Simulation summary

PBE predicts that CaZn$_2$Cu$_3$ (No. 65) (-3% [100] uniaxial strain) (remark: doubtful: the k-mesh, or the interpolation on it, may be too coarse) has a density of states within about 0.2 eV of the Fermi level of 0.464 states/eV per atom. PBEsol predicts that BaPO$_3$ (No. 14) (+1.5% [100] uniaxial strain) has a longest distance from Ba to its first shell of neighbours of 2.975 Å and a mean transverse strain of -0.502 %. PET-OMat-S (machine-learned potential) gives MgHgS2 (P-4m2) (remark: without LO-TO splitting) a top optical phonon of 332 cm-1. HSEsol gives a sheet of In2SeS a theoretical smallest direct gap of 2.673 eV. r²SCAN+rVV10 predicts that FeCo$_2$Si$_6$ (No. 164) (+2% [0001] uniaxial strain) has a theoretical band gap of 0.00 eV. PBEsol gives Ru2GeSi (P4/mmm) (+2% biaxial strain in the (110) plane) a density of states within about 0.2 eV of the Fermi level of 0.173 states/eV per atom, a mean Fermi velocity of 7.480 10⁵ m/s, an energy relative to the unstrained cell of 11.10 meV/atom and a mean in-plane stress, positive in tension of 6.586 GPa. PBEsol gives MnP-type iron monophosphide (No. 62) (-2% (001) biaxial strain) (remark: not the ground state) a density of states within about 0.2 eV of the Fermi level of 0.410 states/eV per atom, a spin polarisation near the Fermi level of -26.56 %, a largest spin moment on one atom of 0.328 μB, an energy relative to the unstrained cell of 12.02 meV/atom and a mean in-plane stress, positive in tension of -9.148 GPa. In the lab, unstrained FeP (MnP-type orthorhombic, helimagnetic, Pnma) shows an ordered moment of 0.37 μB (for Fe, neutron diffraction). PBEsol gives KMoSO (No. 160) a density of states within about 0.2 eV of the Fermi level of 0.444 states/eV per atom and a mean Fermi velocity of 4.391 10⁵ m/s. PBE gives CuBiSCl$_2$ (No. 63) (under uniaxial strain of -3% in the [010] direction, other dimensions fixed) a theoretical smallest direct gap of 0.606 eV. Experiment gives CuBiSCl2 (Cmcm) an optical gap of 1.25 eV (at an unstated temperature, by diffuse reflectance, on a polycrystalline sample). r2SCAN predicts that AuCuSn$_2$ (No. 156) (-2% [0001] uniaxial strain) has a density of states within about 0.4 eV of the Fermi level of 0.314 states/eV per atom and a uniaxial stress, positive in tension of -3.258 GPa. PBE+SOC gives MgHgTe$_{10}$ (No. 12) (under 1 GPa) a density of states within about 0.4 eV of the Fermi level of 0.341 states/eV per atom. revPBE gives a 2D sheet of GeBiSbTe4 (-0.5% in-plane biaxial strain) an energy relative to the unstrained cell of 0.438 meV/atom and a mean in-plane stress, positive in tension of -0.503 N/m.